Computed values

Compound	Symmetry	System	Method	Remark	Result	measured
orthorhombic V2Ag4O7	Pbca, No. 61	-	r2SCAN meta-GGA	-	calculated Eg (direct) 1.66 eV	-
cubic GaMnNi2	Fm-3m, No. 225	-	r2SCAN meta-GGA	-	magnetic moment per atom 1.2 μ_B/atom	saturation moment per atom 1.04 μB (L21, spontaneous magnetisation at 4.2 or 5 K)
Fe2TiO4	Imma	-	vdW-DF2	-	lattice constant a 6.008 Å; lattice parameter b 6.102 Å; c lattice constant 8.766 Å	-
monoclinic BiVO8Se2	P2_1/c, No. 14	-	r2SCAN meta-GGA	-	formation enthalpy -1.4 eV per atom	-
1T-PtS2	-	-	vdW-DF-cx	-	lattice constant a 3.578 Å; c lattice constant 4.751 Å	a = 3.54, c = 5.02 Å (CdI2 type (C6))
A15 IrTi3	Pm-3n, No. 223	-	HSE06, corrected for spin-orbit coupling	-	formation enthalpy -0.6 eV per atom	-
double perovskite Ba2MgWO6	Fm-3m	-	optB88-vdW	-	formation enthalpy -3.1 eV per atom	-
rock-salt SrO	-	-	RPBE	-	highest Γ-point phonon frequency including LO-TO splitting 433 cm^-1; long-wavelength LO phonon frequency ωLO 433 cm^-1	zone-centre LO phonon 14.47 THz (rock salt, 300 K, inelastic neutron scattering)
orthorhombic SiS2	-	-	BLYP	it relaxed far from the starting structure	lattice constant a 10.456 Å; lattice parameter b 18.296 Å; c lattice constant 5.692 Å	a = 5.564 Å (structure determination, on the paper's own axes)
α-MnS	-	-	MS2	-	Mn spin moment 4.26 Bohr magnetons	ordered moment 5 μB (α, for Mn, low temperature, neutron diffraction)
YFe3	R-3m	-	BLYP	-	lattice constant a 5.170 Å; c lattice constant 24.553 Å	a = 5.133, c = 24.6 Å (PuNi3 type)
chalcopyrite GaAgSe2	-	-	vdW-DF-cx	-	lattice constant a 5.961 Å; c lattice constant 11.094 Å	a = 5.97, c = 10.87 Å (experiment)
graphite (C)	P6_3/mmc, No. 194	-	HSEsol	-	lattice constant a 2.444 Å; c lattice constant 7.257 Å	a = 2.461, c = 6.709 Å (graphite, hP4, 298 K)
cristobalite-like BPO4	-	-	r2SCAN+D4	-	calculated bandgap 8.3 eV	-
cubic Mo3Sb7	Im-3m, No. 229	-	HSE06 hybrid DFT	-	atomic volume 22 Å3/atom	-
vacancy-ordered double perovskite SnCs2Br6	-	at the r2SCAN+rVV10 geometry	GLLB-SC	-	calculated Eg (direct) 2.84 eV	-
AlB2-type TiB2	P6/mmm	-	r2SCAN+rVV10	-	atomisation energy per atom 6.97 eV per atom	cohesive energy 435 kcal/mol, or 6.29 eV per atom (298 K)
orthorhombic FeOCl	Pmmn, No. 59	-	PBE0	-	Fe spin moment 3.94 Bohr magnetons	-
europium iron garnet (Fe5Eu3O12)	-	-	PBE+D3	-	G_iso 56.1 GPa; effective isotropic Young modulus Y 148 GPa; polycrystalline Poisson's ratio ν 0.316; C11 208 GPa; C12 95.9 GPa; C13 95.9 GPa	shear modulus 74.5 GPa (garnet, 298 K, Hill average of single-crystal stiffnesses), Young's modulus 192.6 GPa (garnet, 298 K, Hill average of single-crystal stiffnesses), Poisson's ratio 0.293 (garnet, 298 K, Hill average of single-crystal stiffnesses), C11 251 GPa (garnet, single crystal, 300 K), C12 107 GPa (garnet, single crystal, 300 K)
fersmite (Nb2CaO6)	-	-	vdW-DF-cx	-	formation enthalpy -3.0 eV per atom	formation enthalpy -2675.2 kJ/mol, or -3.0807 eV/atom (298 K)
CdCl2-type CoCl2	-	-	DFT (PBE)	in its own antiferromagnetic order	magnetic moment per atom 0.0 μ_B/atom	-
Co2Al5	P63/mmc	-	rev-vdW-DF2	-	compressional wave velocity vp 7.44 km s⁻¹; transverse sound velocity vt 4.41 km s⁻¹; Debye characteristic temperature 607 K	Debye temperature 601 K (single crystal, calorimetric, relaxation calorimetry)
rutile-type CoF2	-	-	rVV10	-	lattice constant a 4.705 Å; c lattice constant 3.232 Å	a = 4.7, c = 3.19 Å (rutile)
O3-VLiO2	-	-	B3LYP	-	Debye characteristic temperature 659 K	-